At the a calculation of the electrons' pair interaction (RPA screening on LDA's bands) level, Y8C3N [R-3m] shows a Fermi-surface-averaged screened Coulomb interaction μ of 0.62.
According to Boltzmann equation in the hybrid HSE06, with In's mass set to 24.3, Mg₂InN [No. 194] (temperature: 300, mass of: In, mass: 24.3) (remark: without scattering by electrons; metallic, and in good metals electrons carry most of the heat; the lattice part leaves out scattering by electrons, so may be too high) has a b-axis lattice thermal conductivity κ_lat at 300 K with mass substitution on one element (HSE06, phonon BTE) of 9.50 W m⁻¹ K⁻¹ and a κ_lat,c (300 K, BTE, HSE06, mass substitution on one element) of 2.31 W m⁻¹ K⁻¹.
According to revTPSS, FeCo₃Al₂ [No. 123] has a volumetric mass density of 7.06 g/cc and an electronic density of states at the Fermi level N(E_F) of 0.24 per eV per atom.
At the DFT-PBEsol level, a Ti₆AuIn(312) slab [No. 200] shows a surface formation energy of 2.22 J m-2.
At the r²SCAN+U level, AgCoF5 [C2/c] shows a shear elastic modulus of 21 GPa and an elastic modulus (E) of 52 GPa.
At the r²SCAN0 level, cubic double perovskite Ba₂ZnWO₆ shows a computed energy gap of 5.65 eV.
According to r²SCAN+rVV10, the (001) surface of HfSiTe [P4/nmm] has an electron work function of 4.81 eV.
At the DFT-r2SCAN level, Gd₃As₂Te [No. 12] shows a cell volume per atom of 27.0 Å³ per atom.
At the DFT-r2SCAN level, Ba₅Pt₂Au₂ [No. 64] shows a volumetric mass density of 8.04 g/cc, an energy relative to competing phases of 13 meV/atom, a cohesion energy of 3.92 eV/atom and an electronic density of states at the Fermi level N(E_F) of 0.46 per eV per atom.
According to HSE06+D3, 3R-ZrCl₂ has a cell volume per atom of 20.3 Å³ per atom. Measurements on it find a volume of 21.33 Å³/atom (diffraction).
At the DFT-r2SCAN level, Mg₂ZrO₄ [No. 12] shows a volumetric mass density of 3.76 g/cc, an energy relative to competing phases of 98 meV/atom and a cohesion energy of 6.13 eV/atom.
According to r²SCAN with the gap of HSE06, with independent particles, SnAs₄S₇ [No. 164] has a film extinction coefficient at 193 nm of 1.86 and a film refractive index at 193 nm of 0.91.
At the r²SCAN+rVV10 level, wurtzite CdSe [No. 186] shows an incompressibility of 54 GPa. Experiment gives it a bulk modulus of 53 GPa.
At the Boltzmann equation in the hybrid HSE06, with Ag's mass set to 300 level, Ag₃Sn₂Ge₃P₆ [No. 217] (temperature: 300, mass of: Ag, mass: 300.0) shows an average phonon linewidth-to-frequency ratio at 300 K from the HSE06 Boltzmann transport equation with the mass of one element altered of 2.65 % and a HSE06-BTE ratio of four-phonon to total scattering for heat-conducting modes at T = 300 K, with the mass of one atomic species altered of 16.8 %.
According to the Bethe-Salpeter equation for an X-ray absorption spectrum (on r²SCAN's bands), ordered Ba₀.₅Sr₀.₅O [No. 166] has an O K-edge XANES first-peak cross section (BSE) of 2.23 Mb.
According to DFT-r2SCAN, BaTa₈O₁₄ [No. 55] has an incompressibility of 205 GPa.